Calculated properties

As measured, KTaO3 (Pm-3m) has an electron mass of 0.8 m_e (perovskite, density-of-states, Seebeck coefficient). We ran LDA on KTaO3 (space group Pm-3m, cubic) and found that its electron effective mass is 0.37 m0. When PtAg3 (space group Pm-3m, cubic) is calculated with EAM (force field), the mean atomic volume is 15.9 Å3/atom. We ran PET-OMat-S (machine-learned potential) on Co4ZnIn3 (space group P4/mmm, tetragonal) and found that its VRH shear modulus G is 56.10 GPa, its aggregate Young's modulus Y (VRH) is 147.3 GPa, its elastic stiffness coefficient c11 is 170.9 GPa, its elastic stiffness coefficient c12 is 111.2 GPa, its elastic stiffness coefficient c13 is 109.4 GPa and its elastic stiffness coefficient c33 is 176.3 GPa. We ran MACE-MPA-0 (machine-learned potential) on Sc3Ni (space group Cmcm, orthorhombic) and found that its mean atomic volume is 20.5 Å3/atom. When MgPt4Ag (space group F-43m, cubic) is calculated with r²SCAN (remark: doubtful), the density of states within about 0.2 eV of the Fermi energy is 0.457 states/eV per atom. As measured, Co2B (I4/mcm) has a volume of 8.85 Å³/atom (diffraction). We ran N12 on Co2B (space group I4/mcm, tetragonal) (ferromagnetic (001) sheets with alternating magnetization) and found that its mean atomic volume is 8.5 Å3/atom. We ran GGA-PBEsol on CsLuCl2Br2 (space group R3m, rhombohedral) (at 1 GPa) and found that its calculated band gap E_g is 4.22 eV. We ran PET-OMAD-S (machine-learned potential) on Pd3Hf (space group Pm-3m) and found that its aggregate compressional wave velocity V_P is 4.718 km s⁻¹, its speed of sound (shear waves, polycrystal) is 2.609 km s⁻¹ and its Debye temperature Θ_D from the average sound velocity is 347.4 K. When Ba2CdSeO6 (space group Fm-3m) is calculated with TASK, the reflectance at 589 nm is 12.46 %, the real part of the complex refractive index at 589 nm is 2.078, the imaginary refractive index (589 nm) is 0.147, the real part of the complex refractive index at 193 nm is 2.206 and the imaginary refractive index (193 nm) is 0.199. We ran HSE06 on Ca2SiTe4 (space group P21/m, monoclinic) and found that its mean atomic volume is 32.2 Å3/atom. We ran GGA-PBEsol on zinc-blende BeS (space group F-43m) (+0.75% biaxial strain in the (111) plane) and found that its mean atomic volume is 14.4 Å3/atom. When Ca3Ti2O7 (Cmc21) is measured, the band gap is 3.94 eV (single crystal, 300 K, optical absorption). When Ca3Ti2O7 (space group Imm2) is calculated with HSE06, the calculated lowest direct bandgap is 4.353 eV. We ran PET-OMat-S (machine-learned potential) on TiRhPdGa (space group F-43m, cubic) (fixed MnRhPdGa cell) and found that its elastic stiffness coefficient c11 is 160.4 GPa, its elastic stiffness coefficient c12 is 221.7 GPa and its elastic stiffness coefficient c44 is 77.79 GPa. In experiments on C18H10Cl2O2S2 (P-1) at ambient pressure, the optical gap is 2.08 eV (295 K, optical spectroscopy). When C18H10Cl2O2S2 (space group P-1, triclinic) (at 2 GPa) is calculated with mBJ, the calculated band gap E_g is 1.69 eV. When NbCu2 (space group Immm, orthorhombic) is calculated with PET-OMat-S (machine-learned potential) (remark: doubtful: it relaxed to a cell whose proportions differ from the given one's by over 8%), the VRH shear modulus G is 44.72 GPa, the aggregate Young's modulus Y (VRH) is 122.8 GPa, the Poisson's ratio ν_H in the Hill approximation is 0.372, the aggregate compressional wave velocity V_P is 5.032 km s⁻¹, the speed of sound (shear waves, polycrystal) is 2.270 km s⁻¹ and the Debye temperature Θ_D from the average sound velocity is 316.0 K. We ran r²SCAN on Nb5W4 (space group I4/mmm, tetragonal) and found that its mean atomic volume is 17.0 Å3/atom.